Q: What does r2SCAN meta-GGA give for ScGaInYN4 (Pm)?
A: The cell volume per atom is 14.8 A^3/atom.

Task: estimate the DFT-LDA result for sodium zinc antimonide (P4/nmm) (+3% biaxial strain parallel to (001), zero out-of-plane strain).
Answer: N(E) within ~0.2 eV of EF 0.178 states/eV per atom, E_strained − E_unstrained 11.56 meV per atom and half-trace of the in-plane stress tensor (compression negative) 2.430 GPa

Q: What does DFT (PBEsol) give for ScMn2 (Fd-3m) (remark: doubtful)?
A: The N(E) within ~0.2 eV of EF is 1.276 states/eV per atom and the highest spin moment of any atom is 0.172 Bohr magnetons.

Task: estimate the DFT (PBEsol) result for BiAlF6 (R-3).
Answer: median optical excitation energy 8.988 eV

Task: estimate the DFT-LDA result for TiNbCo3Al3 (Pmm2).
Answer: magnetization M 0.14 μB/atom

Task: estimate the HSE06 hybrid DFT result for indium monoantimonide (remark: doubtful: it includes the strain energy of another functional's geometry).
Answer: formation energy per atom -0.23 eV atom⁻¹
In the lab, it shows a formation enthalpy of -30.5 kJ/mol (298.15 K).

Task: estimate the SevenNet-0 (machine-learned potential) result for Hf3Au5 (P4/mmm) (remark: without LO-TO splitting).
Answer: highest phonon wavenumber at q = 0 (without LO–TO splitting) 128 1/cm

Q: What does r2SCAN meta-GGA give for TiCo2Ni (I-4m2) (remark: doubtful)?
A: The magnetization M is 0.59 μB/atom.

Q: What does PET-OMat-S (machine-learned potential) give for Ba2VO3H (Immm)?
A: The modulus of rigidity (Hill average) is 49.06 GPa, the aggregate Young's modulus Y (VRH) is 124.7 GPa, the Poisson's ratio νH in the Hill approximation is 0.271, the polycrystalline P-wave velocity is 5.246 km/s, the S-wave velocity of the polycrystalline material is 2.941 km/s and the Debye temperature from elastic constants is 389.4 K.

Task: estimate the DFT (PBEsol) result for CoNiPt2 (P-1).
Answer: computed electronic band gap 0.00 eV

Task: estimate the PET-OMat-S (machine-learned potential) result for vanadium diarsenide (I4/mmm).
Answer: bulk elastic modulus 114 GPa

Q: What does HSE06 hybrid DFT give for InGaPAs (Pmm2) (biaxially strained by -1.6% in the (001) plane)?
A: The cell volume per atom is 23.8 A^3/atom.

Task: estimate the DFT-LDA result for Pt6InSb (P4/mmm).
Answer: N(E) within ~0.2 eV of EF 0.371 states/eV per atom

Q: What does SOGGA11 give for U2NiHgSn2 (P-6m2)?
A: The N(E) within ~0.2 eV of EF is 1.565 states/eV per atom and the highest spin moment of any atom is 0.000 Bohr magnetons.

Task: estimate the B3LYP result for BaGe3O4 (P-62c) (+2.4% biaxial strain parallel to (10-10), zero out-of-plane strain).
Answer: computed electronic band gap 3.75 eV

Q: What does HSE06 hybrid DFT give for Rb2LiAsF6 (Fm-3m) (-1.2% uniaxial strain along [001])?
A: The computed electronic band gap is 5.97 eV.

Task: estimate the PET-OMAD-S+D3(BJ) (machine-learned potential) result for CF5NS2 (P-1).
Answer: cell volume per atom 15.6 A^3/atom
Experiment gives it a volume of 15.72 Å³/atom (diffraction).

Q: What does DFT (PBEsol) give for ZrRu2N (P4/nmm) (on the lattice of ZrNb2N)?
A: The N(E) within ~0.2 eV of EF is 1.034 states/eV per atom, the spin polarisation near the Fermi level is 25.92 % and the highest spin moment of any atom is 0.436 Bohr magnetons.

Task: estimate the DFT (PBEsol) result for RuPt3Al4 (P4/mmm).
Answer: bulk elastic modulus 210 GPa

Task: estimate the DFT-LDA result for C6H7NO3 (P2_1/m) (at 3 GPa).
Answer: effective mass of electrons 2.55 m0

Task: estimate the r2SCAN meta-GGA result for carbon dioxide (Pbcn).
Answer: effective mass of electrons 0.72 m0

Task: estimate the DFT (PBEsol) result for LaY3Ag4O4 (I4mm).
Answer: cell volume per atom 18.5 A^3/atom

Q: What does r2SCAN meta-GGA give for Gd4SnPTe2 (Imma) (C2/m atomic arrangement with 46% mixed pairs)?
A: The magnetization M is 3.56 μB/atom.

Q: What does MACE-MPA-0 (machine-learned potential) give for magnesium indium telluride (Ama2)?
A: The bulk elastic modulus is 24 GPa.